First-principles data

Crystal; Symmetry; Functional; Remark; Calculated E_gap [eV]; observed
Mn2NdSr2O7; I4/mmm, tetragonal; r²SCAN; 4f levels left out; 0.00; -
CuGe12Si16As3; P1; HSE06; -; 0.50; -
TaCuNa2Se4; P-42m, tetragonal; DD-RSH-CAM with spin-orbit coupling; -; 4.37; -
GaNi3Pr2; Imm2, orthorhombic; r²SCAN; 4f levels left out; 0.00; -
Pt7NiCa8F48; R-3, rhombohedral; r2SCAN0; -; 3.89; -
SnZrO3; R-3, rhombohedral; HSE06+D3; -; 2.82; -
CaC2S2O6F6 (calcium triflate); R-3, rhombohedral; HSE06; -; 8.56; -
Mg3TeO6; R-3; HSE06; -; 5.22; -
Mg3P2 (magnesium phosphide); P-3m1, trigonal; HSE06; -; 1.85; Mg3P2 (Ia-3): band gap 1.6 eV (approximate value)
ordered AuAlTe1.5Se0.5; C2, monoclinic; HSE06; -; 1.14; -
SrY2O4 (strontium yttrium oxide); Pnma, orthorhombic; DD-RSH-CAM with spin-orbit coupling; -; 6.73; band gap 6.1 eV (vacuum-ultraviolet reflectance)
Sn3GeO5; P21, monoclinic; evGW0; -; 3.12; -
Sm3TaO4Br6; P63/m; HSE06; 4f levels left out; 3.88; -
LiAsO3 (lithium metaarsenate); C2/c, monoclinic; HSE06; -; 5.29; -
Cd2Sr2P3; C2/m, monoclinic; HSE06; -; 1.10; -
LaAgO2; R-3m; B3LYP; -; 4.55; -